DFT results

DFT-r2SCAN predicts that a neutral Cu-on-Nb antisite (14-fold site) in Nb3Ru4Cu in I4/mmm (32-atom cell, from the pure elements) has a formation energy of 1.25 eV.
DFT-r2SCAN gives BaPbSr2Hf2S8 in Amm2 (remark: doubtful) a mean electron effective mass of 0.27 m_e.
r2SCAN+D3(BJ) predicts that In₂Ga₄Te₃S₃ in Cm has a mean electron effective mass of 0.32 m_e.
DFT-HSE06 gives the (1 0 0) vanadium(IV) oxide surface in P1̄ (film 9.2 angstroms in thickness) a theoretical band gap of 1.56 eV. Experiment gives bulk VO2 (P-1) a band gap of 0.6 eV (infrared micro-reflectance and micro-ellipsometry).
r2SCAN-L gives LaRh₆Ge₃As in P6̄m2 a density of states within about 0.4 eV of the Fermi level of 0.409 states/eV per atom.
MS1 predicts that Cd-site Ga (Ga_Cd) (next to 1 Se and 5 Te) in Cd₂SeTe in P4/nmm (12.5% Ga-doped) has a density of states within about 0.4 eV of the Fermi level of 0.208 states/eV per atom.
BEEF-vdW gives Pt substituting for Sn (6-fold site) in Sn3O4 in P21/c (1 in 12) a theoretical widest gap near the Fermi level of 1.430 eV and a theoretical gap between filled and empty levels of 1.430 eV. As measured, Sn3O4 (P21/c) has a band gap of 2.61 eV (nanostructure, diffuse reflectance).
DFT-PBEsol gives HfTiIr4Zn2 in P4/mmm (remark: doubtful: the average over energy may be far from the value at the Fermi level itself, and can even change the other way) a density of states within about 0.4 eV of the Fermi level of 0.209 states/eV per atom.
DFT-HSE06 gives Lu-site Hf (Hf_Lu) in BaLu₂O₄ in Fd3̄m (25% Hf-doped) a theoretical widest gap near the Fermi level of 4.213 eV and a theoretical gap between filled and empty levels of 0.000 eV.
HSE06+D3(BJ) gives TaPt₂SeS₄Te in Cm (remark: doubtful: it includes the strain energy of another functional's geometry) a formation energy of -0.56 eV/atom.
DFT-r2SCAN gives L12 FeNi₃ in Pm3̄m a bulk modulus of 210 GPa.
SG4 predicts that arsenopyrite-type iridium dinitride has a theoretical widest gap near the Fermi level of 0.383 eV and a theoretical gap between filled and empty levels of 0.383 eV.
DFT-r2SCAN predicts that the (1 0 0) Rb₂NiCl₅ surface in I4mm (film 17.6 angstroms in thickness) has a surface energy of 0.16 J/m2.
rMS-RPBEl gives Fe-site Ga (Ga_Fe) in Fe₂Al₃Si in Fd3̄m (1/8 substitution) (remark: doubtful: it includes the strain energy of another functional's geometry) a substitution energy of 1.61 eV.
DFT-PBEsol gives the (112̄0) Mn₂Fe₅Co surface in P3m1 (film 4.9 angstroms in thickness) (remark: doubtful: the cells may differ in a second way, such as a distortion that only some of them made, so their differences needn't come from the stated change) a mean distance to the nearest neighbour of 2.296 Å, a distance between the film's outermost nuclei of 3.995 Å and a shortest distance between two atoms of 2.223 Å.
DFT-r2SCAN gives Si-site Pt (Pt_Si) in FeSi-type ruthenium monosilicide in P2₁3 (1/16 substitution) a lattice constant a of 4.726 Å, a mean distance from the doped site to its 13 nearest neighbours of 2.732 Å and a change in volume per atom of 1.107 %.
r2SCAN+D4 gives the (112̄0) Cd₅S₄Se surface in R3̄m (film 5.8 angstroms in thickness) a work function of 4.96 eV.
SevenNet-l3i5 (machine-learned potential) gives Zr substituting for U in UAgCu4 in F-43m (1 in 4) (remark: not the ground state) a substitution energy of -1.47 eV.
DFT-r2SCAN gives P-site Te (Te_P) in In₂Al₂PAs₃ in P4̄m2 (1/4 substitution) a lattice constant a of 4.167 Å, a lattice constant c of 11.78 Å, a mean distance from the doped site to its 4 nearest neighbours of 2.859 Å and a change in volume per atom of 2.773 %.
DFT-PBEsol gives the (1 0 0) Fe₂Pd₆Cu surface in Fmmm (film 5.8 angstroms in thickness) a net magnetic moment of 0.93 μB/atom.
DFT-r2SCAN gives Ag4Bi2Sb2TeSe7 in P1 (close pair) a shortest distance between the two Te atoms of 3.868 Å.
DD-r2SCANH gives Mo-site Sn (Sn_Mo) (site 2 of 2) in beta-magnesium molybdate (1/4 substitution) (remark: doubtful) a theoretical widest gap near the Fermi level of 3.793 eV. Experimentally, MgMoO4 (C2/m) has an optical gap of 4.97 eV (the energy at which the edge's Urbach tails converge, from 100 to 500 K, by optical absorption, on a single crystal).
DFT-HSE06 predicts that wurtzite-stannite Ag₂ZnSiS₄ has a theoretical band gap of 2.56 eV. Experiment gives Ag2ZnSiS4 (Pc) an optical gap of 3.28 eV (at an unstated temperature, by diffuse reflectance spectroscopy).
DFT-r2SCAN predicts that the (0 0 1) Ti₂V₂C₃ surface in C2/m (film 4.9 angstroms in thickness) (remark: doubtful: it includes the strain energy of another functional's geometry) has a surface energy of 2.61 J/m2.
vdW-DF predicts that F-site Se (Se_F) (site 2 of 3) in Ba₂F₅ in Ibam (1/20 substitution) (remark: doubtful: the average over energy may be far from the value at the Fermi level itself, and can even change the other way) has a density of states within about 0.4 eV of the Fermi level of 0.101 states/eV per atom.
MACE-MPA-0 (machine-learned potential) predicts that YNiSiN in P4/nmm has an elastic constant C44 of 72.49 GPa, a Poisson's ratio (Hill average) of 0.281, a longitudinal speed of sound in a polycrystal of 5.736 km/s, a transverse speed of sound in a polycrystal of 3.163 km/s and an elastic Debye temperature of 437.9 K.
DFT-HSE06 gives a neutral vacancy on the As sublattice (V_As) in BaCuAs in P6₃/mmc (cell size N_atoms = 24) a density of states within about 0.4 eV of the Fermi level of 0.346 states/eV per atom.
DFT-PBEsol predicts that the (1 0 0) BaMgAu₂Ga surface in I4̄m2 (film 4.4 angstroms in thickness) has a surface energy of 0.80 J/m2.
DFT-PBEsol predicts that V substituting for Nb in NbS in P3m1 (1 in 18) has a density of states within about 0.4 eV of the Fermi level of 0.592 states/eV per atom.
rVV10 gives a neutral vacancy on the Se sublattice (V_Se) (site 1 of 6) in Hf₃Zr₂Se₆Te₄ in P3m1 (45-site supercell, all Δμ = 0 relative to the elemental phases) a formation energy of 3.55 eV.
r2SCAN-L predicts that a sheet of W₂S₃Te in Cm (1 ML) (remark: doubtful) has an electron affinity of 4.23 eV.
DFT (LDA) predicts that the (1 0 0) SnGe₇C₂ surface in I4̄m2 (film 3.7 angstroms in thickness) (remark: doubtful) has a work function of 4.21 eV.